Simulation summary

Al5P2AsSb2 (I-4m2) by HSE06 hybrid DFT => computed lowest direct bandgap 1.429 eV
rhombohedral AlSe (R-3m) by r2SCANh => computed lowest direct bandgap 3.040 eV
tetragonal InGa3Sb4 (P-4m2) by OFR2 (remark: doubtful: the gap is so narrow that the bands may be crossed or inverted) => computed lowest direct bandgap 0.132 eV [experimental value: Ga0.75In0.25Sb (alloy, F-43m): band gap 0.5 eV (polycrystal, 300 K, electrical and optical)]
orthorhombic Cs2Pd2PtSe4 (Fmmm), +0.75% biaxial strain parallel to (010) by HSE06 hybrid DFT => computed lowest direct bandgap 2.129 eV
Pb3Zn2STe4 (Cm) by vdW-DF3-opt1 => computed lowest direct bandgap 0.860 eV
orthorhombic Al5P3As2 (Imm2), at 1 GPa by HSE06 hybrid DFT => computed lowest direct bandgap 2.151 eV
alpha-quartz SiO2 (P3_221) by r2SCAN meta-GGA => computed lowest direct bandgap 6.877 eV [experimental value: SiO2 (P42/mnm): optical gap 8.75 eV (single crystal, 290 K, optical absorption threshold)]
zinc-blende CdSe (F-43m), +3% uniaxial strain along [111] by MN15 => computed lowest direct bandgap 2.363 eV [experimental value: unstrained CdSe (zincblende, F-43m): band gap 1.7 eV (300 K)]
cubic Ba2ZrPdO6 (Fm-3m) by DD-RSH-CAM => computed lowest direct bandgap 3.612 eV
orthorhombic AgHS (Aem2), (100) in-plane biaxial strain of +1.5%, no out-of-plane cell relaxation by HSE06+D3 => computed lowest direct bandgap 3.587 eV, strain energy per atom 0.792 meV per atom, average in-plane normal stress (+ tensile, − compressive) 0.533 GPa
trigonal CaGaGeH (P3m1) by HSE06 hybrid DFT => computed lowest direct bandgap 1.675 eV
tetragonal RbNa2TeH (P4/mmm) by HSE06 hybrid DFT => computed lowest direct bandgap 3.205 eV
CaIn2Se4 (I422) by HSE12s => computed lowest direct bandgap 2.575 eV
trigonal In2AlAsSb2 (P3m1) by LC-ωPBE => computed lowest direct bandgap 4.614 eV
tetragonal RbBe4As3 (P4/mmm), in the KBe4As3 lattice by SCAN => computed lowest direct bandgap 1.061 eV
BePb4SSe4 (R3m) by MN15 => computed lowest direct bandgap 2.932 eV